Rh2O3(III)-type In2O3; HSEsol; calculated largest spacing between adjacent energy levels near the Fermi level: 2.222 eV; calculated energy gap between occupied and unoccupied states: 2.222 eV; vs lab value: In2O3 (Ia-3): band gap 2.8 eV (indirect)
SnSb2Se2Te2 [R3m], isolated sheet, 1 ML; r2SCAN+rVV10 (remark: doubtful); E_vac − E_CBM: 4.36 eV
GaAl2N3 [P2]; r2SCAN; calculated largest spacing between adjacent energy levels near the Fermi level: 3.822 eV; calculated energy gap between occupied and unoccupied states: 3.822 eV; vs lab value: GaAl2N3 (alloy, P63mc): band gap 4.87 eV (film, optical transmittance and reflectance)
TaMo3S8 [P-6m2]; PBE; density of states N(E) averaged over approximately E_F ± 0.4 eV: 0.172 states/eV per atom
ordered Zr0.5Ti0.5Si(010) surface [Pmc21], 5.1 Å thick; r2SCAN; density of states N(E) averaged over approximately E_F ± 0.2 eV: 1.055 states/eV per atom
AuInTe2 [R3m]; PET-OMAD-S (machine-learned potential) (remark: without LO-TO splitting); ω_max(Γ): 177 cm^-1
WRuO4(100) surface [Cmmm], 13.5 Å thick; PBE; density of states N(E) averaged over approximately E_F ± 0.2 eV: 0.534 states/eV per atom
ordered Ta0.5Nb0.5Co2 [F-43m], neutral Co-on-Ta antisite, calculated in a cell of 24 atoms; PBE; density of states N(E) averaged over approximately E_F ± 0.4 eV: 1.423 states/eV per atom; electron spin polarization in an energy window around E_F: -16.24 %; maximum site-projected spin moment: 1.144 μ_B
rock-salt LaAs [Fm-3m], neutral O interstitial defect, La-rich limit, 32-atom supercell; SevenNet-0 (machine-learned potential); energy of formation: -2.54 eV
BaSr3Al2Nb2O12 [I4mm]; PBEsol; heat of formation: -3.03 eV/atom
MoVS3Se [P3m1], Ga replacing vanadium, site fraction 1/4; PBE+D3(BJ); length of lattice vector a: 3.196 Å; lattice constant c: 12.12 Å; mean distance between the dopant and its 6 nearest neighbours: 2.515 Å; lattice volume change on a per-atom basis: 1.774 %
InGaSeTe [P3m1], isolated sheet, 1 ML; PET-OMAD-S+D3(BJ) (machine-learned potential); cleaving energy: 0.45 J m⁻²
TiAu4 [I4/m], vanadium replacing Ti, dopant: V, 25%; PBE; density of states N(E) averaged over approximately E_F ± 0.4 eV: 0.562 states/eV per atom; electron spin polarization in an energy window around E_F: 28.34 %; net spin magnetic moment per cell: 2.084 μ_B; maximum site-projected spin moment: 2.050 μ_B
FeNiSi4(11-20) surface [R-3m], 5.7 Å thick; PBE (remark: doubtful); E_surf: 1.52 J m⁻²
ordered Na0.5K0.5Cl [R-3m]; HSE06@PBE; calculated largest spacing between adjacent energy levels near the Fermi level: 6.225 eV; calculated energy gap between occupied and unoccupied states: 6.225 eV
MgCd2C3N6 [C2/m]; rVV10 (remark: doubtful: it includes the strain energy of another functional's geometry); heat of formation: -0.25 eV/atom
BN [P-6m2], isolated sheet, number of layers: 3; SCAN; IP: 6.02 eV
Pb2HfTiO6 [I4mm]; HSE03; calculated bandgap: 3.54 eV
NiGa2S4 [P-3m1], sheet, 1 layer; vdW-DF-cx (remark: doubtful: the smearing may have much effect on the result); magnetic moment per atom: 0.21 μ_B/atom
WMoSeSTe2 [P3m1], As replacing Se, site fraction 1/4; TPSS; calculated energy gap between occupied and unoccupied states: 0.000 eV
inverse Heusler Mn2CoAl [F-43m], (110) surface, 6.0 Å film; PBEsol (remark: doubtful); E_surf: 2.89 J m⁻²
Cr3Ga [Pm-3n], Ge replacing Ga, site fraction 1/8; PBEsol; substitution energy E_sub: -0.42 eV
bcc W; BLYP+SOC; calculated bandgap: 0.00 eV; vs lab value: band gap 0 eV (a metal, no gap)
MgO, film, in (001) orientation,, ca. 8 Å thick, outermost magnesium exchanged for copper; LDA; average nearest-neighbor distance: 2.081 Å; thickness t measured between outermost atomic centres: 6.346 Å; substituent–host NN distance in the slab: 2.081 Å